Formula & Space group & System & Theory & Remark & Result & measured \\
\hline
trigonal ScTa6Nb2 & P-3m1 & +2% strain along [11-20], no Poisson relaxation & PET-OMat-S (machine-learned potential) & - & ΔE vs. the undeformed cell 4.895 meV per atom; uniaxial stress σ (positive in tension) 4.087 GPa & - \\
tetragonal Sc3CoAg2 & P4/mmm & +2.25% (001) biaxial strain & PET-OMat-S (machine-learned potential) & - & ΔE vs. the undeformed cell 4.875 meV per atom; average in-plane stress (σ_xx + σ_yy)/2 (tensile > 0) 1.931 GPa & - \\
tetragonal Fe2CoAlC & P4/mmm & - & DFT (r2SCAN) & - & density of electronic states g(E) within roughly 0.2 eV on either side of the Fermi level 0.506 states/eV per atom; spin polarization P close to the Fermi level -36.43 %; highest spin moment of any atom 2.114 Bohr magnetons & - \\
HfZr2Ni4Ge2Si2 & Immm & - & SOGGA & - & density of electronic states g(E) within roughly 0.4 eV on either side of the Fermi level 0.402 states/eV per atom & - \\
rhombohedral LiLaSe2 & R-3m & - & MACE-MPA-0+D3(BJ) (machine-learned potential) & - & polycrystalline shear modulus in the Voigt-Reuss-Hill approximation 21.27 GPa; VRH Young's modulus 54.64 GPa; C11 79.14 GPa; C12 28.33 GPa; C13 26.78 GPa; C33 61.49 GPa & - \\
WSnSeS3 & - & sheet, on the lattice of WReSeS3 & hybrid DFT (HSE06) & - & density of electronic states g(E) within roughly 0.2 eV on either side of the Fermi level 0.288 states/eV per atom & - \\
MgHg3S4 & R3m & +1% uniaxial strain along [1-100] & TM & - & theoretical band gap 0.16 eV & - \\
trigonal V2CoNi2Si4 & P3m1 & - & DFT (PBEsol) & - & volume 13.2 Å³/atom & - \\
GaB3P2Sb2 & Amm2 & - & DFT (PBEsol) & - & density of electronic states g(E) within roughly 0.2 eV on either side of the Fermi level 0.161 states/eV per atom & - \\
rock-salt cobalt(II) oxide & - & - & hybrid DFT (HSE06) & not the ground state; doubtful: the run may have ended in a false, metastable or unconverged electronic or spin state & magnetization M 1.49 Bohr magnetons per atom & - \\
Zr3TeSeS4 & - & 2D sheet & rSCAN & - & ionization potential (IP) 6.21 eV & - \\
orthorhombic Fe3Co3Ni2 & Fmmm & - & DFT (r2SCAN) & doubtful: it relaxed to a cell whose proportions differ from the given one's by over 8% & density of electronic states g(E) within roughly 0.2 eV on either side of the Fermi level 0.673 states/eV per atom; spin polarization P close to the Fermi level -63.24 %; highest spin moment of any atom 3.100 Bohr magnetons & - \\
tetragonal TlAlPo2 & I4/mcm & +3% (001) biaxial strain & PET-MAD-S 1.6 (machine-learned potential) & - & volume 36.2 Å³/atom & - \\
Ta2Co & I4/mcm & - & DFT (r2SCAN) & - & lattice constant a 6.085 angstrom; cell length c 4.967 angstrom; density 15.20 g/cm³; ⟨d_NN⟩ 2.560 angstrom; shortest Ta–neighbor distance in the first coordination shell 2.598 angstrom; longest Ta bond length in the first coordination shell 3.228 angstrom & a = 6.116, c = 4.969 Å (diffraction) \\
K4AuI2Cl & Imma & - & DFT (PBEsol) & - & volume 38.1 Å³/atom & - \\
SrAg2GeS2Se2 & P21212 & - & DFT (r2SCAN) & - & average electron effective mass 0.24 m0 & - \\
orthorhombic InAl3PBi3 & Pmm2 & - & hybrid DFT (HSE06) & doubtful: it includes the strain energy of another functional's geometry & E_f -0.13 eV per atom & - \\
cubic IrGe & F-43m & - & vdW-DF2 & - & bulk elastic modulus 96 GPa & - \\
La4VP2Se & P2/m & - & hybrid DFT (HSE06) & not the ground state & density of electronic states g(E) within roughly 0.2 eV on either side of the Fermi level 0.383 states/eV per atom; spin polarization P close to the Fermi level 10.73 %; polycrystalline shear modulus in the Voigt-Reuss-Hill approximation 28.91 GPa; VRH Young's modulus 74.74 GPa; highest spin moment of any atom 3.467 Bohr magnetons; Poisson's ratio (Voigt–Reuss–Hill average) 0.293 & - \\
monoclinic In5AlP6 & Pm & +2.25% biaxial strain parallel to (010), zero out-of-plane strain & PBE0-1/3 & - & theoretical minimum direct band gap 2.490 eV & - \\
monoclinic Bi3SbS3 & P2_1/m & -2% (100) biaxial strain & DFT (LDA) & - & theoretical minimum direct band gap 0.733 eV & - \\
orthorhombic Pt2NiSi & Fmmm & - & MS1 & - & theoretical band gap 0.00 eV & - \\
InGa3BP5 & R3m & - & MACE-MPA-0 (machine-learned potential) & without LO-TO splitting & highest phonon wavenumber at q = 0 (without LO–TO splitting) 577 1/cm & - \\
C4H3BrN2 & P21/c & - & r²SCAN+D3(BJ) & - & lowest optical phonon frequency at Γ (imaginary shown as negative) 24.80 1/cm & - \\